Computed values

1. alpha-spodumene (LiAlSi2O6): rev-vdW-DF2 energy of formation -2.92 eV/atom; vs experiment: formation enthalpy = -3047 kJ/mol, or -3.1576 eV/atom (α-spodumene, 298 K)
2. V5Si3 (I4/mcm): RPBE spin moment of V 0.00 μB
3. tetragonal CsPb2Br5: r²SCAN volume 35.3 Å³/atom
4. MgCu2-type CePt2: MS2 lattice constant a 7.683 Å; vs experiment: a = 7.71 Å (Cu2Mg type (C15))
5. nickel: r²SCAN lattice constant a 3.477 Å; vs experiment: a = 3.524 Å (cubic)
6. orthorhombic germanium(II) selenide: LDA static permittivity 37.8
7. TlAgSe2 (No. 162): LAK (remark: it relaxed far from the starting structure) calculated band gap 0.00 eV; vs experiment: TlAgSe2 (phase not stated): band gap = 0.72 eV
8. Bi4Si3O12 (I-43d): B3LYP energy of formation -2.13 eV/atom
9. zinc-blende cadmium(II) selenide: r2SCAN+D3 bulk modulus 54 GPa; vs experiment: CdSe (P63mc): bulk modulus = 55 GPa
10. α-quartz-type gallium(III) arsenate (No. 152): r2SCAN0, Reuss's bound, as under hydrostatic pressure bulk modulus 35 GPa
11. Nb2AlC MAX phase (P63/mmc): r²SCAN volume 14.5 Å³/atom
12. Li2CdGeS4 (Pmn21): LDA lattice constant a 7.625 Å, lattice constant b 6.697 Å, lattice constant c 6.281 Å; vs experiment: a = 7.737, b = 6.85, c = 6.369 Å (single crystal, 295 K, single-crystal X-ray diffraction, on the paper's own axes)